Calculated properties

ScInGa2Al2N6 (Cm), +0.5% biaxial strain in the (100) plane; DFT (PBEsol); mean atomic volume: 12.2 Å³/atom
Pb3HfTi2O9 (Cmmm); r2SCAN meta-GGA; mean atomic volume: 12.9 Å³/atom
K2TaBiO6 (P4/mmm); PET-MAD-S 1.6 (machine-learned potential); mean atomic volume: 13.7 Å³/atom
silver vanadium niobium oxide (Ag2VNbO6) (Fm-3m); DFT (PBEsol); mean atomic volume: 11.3 Å³/atom
lead hafnium titanium oxide (Pb2HfTiO6) (Pmm2), (001) plane strained biaxially by -1%; DFT (PBE); mean atomic volume: 13.9 Å³/atom
Ti6CN5 (P2/m), (001) plane strained biaxially by +2.4%; DFT (PBEsol); mean atomic volume: 9.7 Å³/atom
Co6ZrSiGe5 (P6mm); LAK; mean atomic volume: 13.2 Å³/atom
zinc germanium nitride (P3m1); revPBE; mean atomic volume: 12.4 Å³/atom; vs measured: ZnGeN2 (Pna21): volume = 11.40 Å³/atom (diffraction)
cubic GeTe (Fm-3m); DFT-LDA; mean atomic volume: 25.1 Å³/atom; vs measured: volume = 27.27 Å³/atom (diffraction)
intermetallic YCrFe11 (Imm2); DFT (PBE); mean atomic volume: 12.8 Å³/atom
molybdenum tungsten oxide (MoWO5) (I4mm), pressure: 10 GPa; rev-vdW-DF2; mean atomic volume: 16.2 Å³/atom
monoclinic zirconium oxide (P21/c); rigid-ion Morse (force field); mean atomic volume: 11.8 Å³/atom; vs measured: volume = 11.72 Å³/atom (diffraction)
zirconium titanium nitride (ZrTiN2) (C2/m), -4.5% strain applied along the [001] axis; DFT (PBEsol); mean atomic volume: 10.4 Å³/atom
Pb2SeS (P-4m2); DFT (PBEsol); mean atomic volume: 36.9 Å³/atom
InAlSb2 (P3m1); DFT (PBEsol); mean atomic volume: 31.9 Å³/atom
TaNbCN (Cm); DFT (PBE); mean atomic volume: 11.2 Å³/atom
palladium chromium oxide (PdCrO2) (C2/m), +3% strain applied along the [010] axis; DFT-LDA; mean atomic volume: 10.5 Å³/atom
La2YAlO6 (R-3); CHGNet 0.3.0 (machine-learned potential); mean atomic volume: 13.3 Å³/atom
beta-nickel diarsenide, (001) plane strained biaxially by +0.8%; MACE-MPA-0 (machine-learned potential); mean atomic volume: 16.7 Å³/atom; vs measured: unstrained NiAs2 (Pnnm): volume = 16.29 Å³/atom (diffraction)
β-silicon nitride, initial space group P63/m; PBE+D3(BJ); mean atomic volume: 10.4 Å³/atom; vs measured: volume = 10.39 Å³/atom (150 K, diffraction)
Cu2SSe (P3m1), -1% strain applied along the [11-20] axis; rev-vdW-DF2; mean atomic volume: 18.4 Å³/atom
aluminium tantalate (P1), Cm ordering, 62% unlike pairs; DFT (PBE); mean atomic volume: 12.8 Å³/atom; vs measured: AlTaO4 (C2/m): volume = 11.73 Å³/atom (diffraction)
Na3OCl (Pm-3m); DFT-LDA; mean atomic volume: 16.9 Å³/atom; vs measured: volume = 18.18 Å³/atom (diffraction)
CuAu-ordered GaAlAs2 (P-4m2); DFT (PBEsol); mean atomic volume: 22.8 Å³/atom